Simulation summary

Formula  Space group  Method  Average volume per atom [Å³ per atom]  experiment
rhombohedral La2Ni16Ga  No. 160  r2SCAN  12.9  -
monoclinic Hf2TiN2  No. 12  r2SCAN  13.0  -
orthorhombic NiVTe2  No. 53  r2SCAN  23.1  -
AgGaTe2  I-42d  r2SCAN  30.7  volume = 29.51 Å³/atom (diffraction)
tetragonal Ba6Ga2O8(O2)  No. 87  r2SCAN  17.9  -
GaP (gallium monophosphide)  -  r²SCAN+rVV10  20.1  volume = 20.24 Å³/atom (diffraction)
tetragonal MnFeAl4  No. 123  r2SCAN  13.3  -
orthorhombic MgCuGa  No. 38  r2SCAN  15.5  -
rhombohedral Ba3Mo2O9  No. 166  r2SCAN  14.1  -
CaMg5Zn2  Immm  r2SCAN  22.2  -
Hf5Ga2C3  R-3m  r2SCAN  15.5  -
triclinic CaAs2P  No. 2  r2SCAN  22.4  -